Simulation summary

LiIn2AsTe2 (space group I-4m2) | M08-SO | theoretical bandgap energy: 2.48 eV
Mn3WV8 (space group P-4m2) | SevenNet-0 (machine-learned potential) | transverse acoustic velocity v$_{T}$ in polycrystalline form: 2.482 km s⁻¹ | Debye temperature from elastic constants: 351.1 K
CsTl$_{2}$NbTe$_{4}$ (space group I-42m, No. 121) | AM05 | directional harmonic mean hole mass ⟨1/m$_{h}$*⟩⁻¹: 0.504 m0
TiV$_{5}$W$_{2}$ (space group I4/mmm, No. 139) | rMS-RPBEl | volume per atom: 14.4 Å³/atom
NaInGeO$_{4}$ (space group I-4, No. 82) | SCAN+rVV10 | formation energy: -1.80 eV atom⁻¹
SrMg$_{2}$Al$_{2}$ (space group I4/mmm, No. 139) | PET-MAD-S 1.6 (machine-learned potential) (remark: without LO-TO splitting) | highest Γ-point phonon frequency: 285 1/cm
ordered Mg$_{0.75}$Hg$_{0.25}$Se (space group P-43m, No. 215) | PET-OMAD-S (machine-learned potential) | G$_{VRH}$: 12.22 GPa | Young's modulus (Voigt–Reuss–Hill average): 33.73 GPa | elastic stiffness c11: 55.72 GPa | elastic stiffness c12: 42.14 GPa | elastic stiffness c44: 18.11 GPa | Poisson's ratio (Voigt–Reuss–Hill average): 0.380
Ca$_{2}$AsP$_{3}$N$_{8}$ (space group P1, No. 1) | DFT-PBEsol | bulk modulus: 98 GPa
AgNiIn$_{2}$Bi$_{2}$ (space group F222, No. 22) | DFT-HSE06 | theoretical bandgap energy: 0.00 eV
4H-SiC (space group P63mc) | Tersoff (force field) | volume per atom: 9.8 Å³/atom; vs experiment: SiC (R3m): volume 10.33 Å³/atom (diffraction)
Be$_{4}$Se$_{3}$O (space group P-43m, No. 215) | N12 | ε$_{s}$: 8.3
Mg$_{2}$Ga (space group P4/nmm, No. 129) | DFT-HSE06 (remark: doubtful: it includes the strain energy of another functional's geometry) | formation energy: -0.09 eV atom⁻¹; vs experiment: Mg2Ga (P-62c): formation enthalpy -27.2 kJ/mol (derived from measured fusion and liquid mixing enthalpies, fusion and mixing calorimetry)
SnGe$_{2}$SiO$_{8}$ (space group P-4, No. 81) | optB88-vdW | volume per atom: 16.5 Å³/atom
LiHF$_{2}$ (space group R-3m, No. 166) | DD-RSH-CAM | theoretical bandgap energy: 15.49 eV
Ir$_{2}$PdMg$_{3}$ (space group Cmmm, No. 65) | DFT-PBEsol (remark: without LO-TO splitting) | highest Γ-point phonon frequency: 331 1/cm
MnIrCoSi (space group F-43m, No. 216), at 12 GPa | DFT-HSE06 | electronic density of states near the Fermi level (within about 0.2 eV): 0.162 states/eV per atom | spin polarization near E$_{F}$: 92.90 % | maximum site-projected spin moment: 3.689 μ_B
MgLaZnIn$_{2}$ (space group I4mm, No. 107) | DFT-PBEsol (remark: without LO-TO splitting) | highest Γ-point phonon frequency: 314 1/cm
MgCdZnO3 (space group P-3m1), -3% uniaxial strain along [0001] | r2SCAN+D4 | volume per atom: 10.4 Å³/atom
Ga$_{4}$Al$_{2}$P$_{3}$As$_{3}$ (space group P-4m2, No. 115), +4.5% uniaxial strain along [100] | DFT-PBEsol (remark: without LO-TO splitting) | highest Γ-point phonon frequency: 416 1/cm
HfNiRhIn (space group F-43m, No. 216) | DFT-r2SCAN | D$_{calc}$: 11.77 g/cc | average nearest-neighbor distance: 2.752 Å | a: 6.356 Å | average Ni-site bond length (8 nearest neighbors): 2.752 Å
Ta$_{2}$Co$_{2}$Ir$_{3}$Rh (space group Fmmm, No. 69) | DFT-r2SCAN | D$_{calc}$: 17.41 g/cc | average nearest-neighbor distance: 2.683 Å | a: 7.510 Å | lattice parameter b: 7.669 Å | c-axis length: 7.678 Å | average Co-site bond length (12 nearest neighbors): 2.694 Å
GeInSbSe (space group P3m1, No. 156) | SevenNet-l3i5+D3(BJ) (machine-learned potential) | formation energy: -0.16 eV atom⁻¹
AuLuTe2 (space group R-3m) | BLYP | theoretical bandgap energy: 0.81 eV
AgZr$_{4}$InC$_{2}$ (space group P-6m2, No. 187) | DFT-r2SCAN | ab-plane electron-phonon resistivity at 300 K: 44.30 μΩ·cm | c-axis resistivity due to electron-phonon scattering at 300 K: 294.6 μΩ·cm | total EPC strength λ: 1.099 | mean free path l$_{e}$ of conduction electrons at 300 K: 3.992 nm